At the hybrid DFT (HSE06) level, As$_3$O$_{12}$SbSr$_2$ [C2/m, No. 12] shows a volume of 13 Å³/atom.
According to DFT (r2SCAN), Hf$_3$In$_2$N$_4$ [P$\bar{3}$m1, No. 164] has a volume of 17 Å³/atom.
According to DFT (r2SCAN), MoO$_{28}$PaTa$_3$Y$_{11}$ [P2, No. 3] has a volume of 13 Å³/atom.
At the r²SCAN+rVV10 level, La$_4$N$_3$O$_2$Sr [R$\bar{3}$m, No. 166] shows a volume of 18 Å³/atom.
At the HSE06+D3 level, AgBeCuSiTe$_4$ [Pc, No. 7] shows a volume of 25 Å³/atom.
According to r²SCAN+rVV10, AuSn$_2$Zr$_6$ [P$\bar{6}$2m, No. 189] has a volume of 22 Å³/atom.
According to DFT (r2SCAN), GdLu$_7$Mo$_{12}$O$_{48}$ [P1, No. 1] has a volume of 13 Å³/atom.
According to DFT (r2SCAN), BeAl2C2 [P63/mmc] has a volume of 10 Å³/atom.
According to DFT (LDA), NiTe$_2$Zr$_2$ [P$\bar{3}$m1, No. 164] has a volume of 23 Å³/atom.
At the DFT (r2SCAN) level, La2HgO2 [I4/mmm] shows a volume of 22 Å³/atom.
At the r²SCAN+rVV10 level, BaBiNb [I4/mmm, No. 139] shows a volume of 35 Å³/atom.
At the r²SCAN+rVV10 level, S$_3$Sb$_4$Se$_3$ [Pmc2$_1$, No. 26] shows a volume of 26 Å³/atom.
At the hybrid DFT (HSE06) level, Ba12Sr4Ca7GeMo8O48 [Cm] shows a volume of 15 Å³/atom.
At the r²SCAN+rVV10 level, Be$_3$CdHg$_2$Te$_6$ [Fdd2, No. 43] shows a volume of 28 Å³/atom.
At the HSEsol level, Ag$_7$Al$_7$In$_2$Te$_{32}$Zn$_{16}$ [Cm, No. 8] (no spin) shows a volume of 29 Å³/atom.
According to DFT (r2SCAN), Co$_3$In$_6$Te [I4/mmm, No. 139] has a volume of 20 Å³/atom.
According to DFT (r2SCAN), BrLa$_4$Ni$_{15}$ [R$\bar{3}$m, No. 166] has a volume of 16 Å³/atom.
At the r²SCAN+rVV10 level, InLiSe$_2$ [P$\bar{4}$m2, No. 115] shows a volume of 26 Å³/atom.
At the r²SCAN+rVV10 level, C$_4$CaHg [P6/mmm, No. 191] shows a volume of 14 Å³/atom.
According to DFT (r2SCAN), Zr12SnTa2W2O36 [C2] has a volume of 12 Å³/atom.
According to DFT (r2SCAN), B$_2$Ga$_3$Ni$_5$ [P4/mbm, No. 127] has a volume of 11 Å³/atom.
At the r²SCAN+rVV10 level, Bi$_4$O$_9$Sr$_3$ [P3, No. 143] shows a volume of 17 Å³/atom.
According to rev-vdW-DF2, AtBr$_5$Cl$_{18}$I$_9$Sb$_3$ [P1, No. 1] has a volume of 34 Å³/atom.
According to DFT (r2SCAN), AlRu$_2$W [Fm$\bar{3}$m, No. 225] (no spin) has a volume of 14 Å³/atom.
According to r²SCAN+rVV10, Cd$_3$MgTe$_4$ [P$\bar{4}$3m, No. 215] has a volume of 34 Å³/atom.
At the PBE0 level, O$_6$ScSr$_2$Ta [P2$_1$/c, No. 14] shows a volume of 13 Å³/atom.
At the DFT (r2SCAN) level, BeSe$_7$TeZn$_7$ [R3m, No. 160] shows a volume of 23 Å³/atom.
When AgAsO3 (Pca21) is measured, the volume is 13.57 Å³/atom (diffraction). At the DFT (r2SCAN) level, AgAsO$_3$ [Pnn2, No. 34] shows a volume of 11 Å³/atom.
At the r²SCAN+rVV10 level, Cl$_2$F$_2$O$_{14}$Th$_2$Y$_4$Zr$_3$ [P$\bar{3}$m1, No. 164] shows a volume of 14 Å³/atom.
At the DFT (r2SCAN) level, GeMo$_8$Si$_{15}$ [P4mm, No. 99] shows a volume of 13 Å³/atom.
At the r²SCAN+rVV10 level, AlTeZr [P4/nmm, No. 129] shows a volume of 22 Å³/atom.
When As2Mn2O7 (C2/m) is measured, the volume is 12.57 Å³/atom (295 K, diffraction). According to r²SCAN+U, As$_2$Mn$_2$O$_7$ [C2/c, No. 15] has a volume of 13 Å³/atom.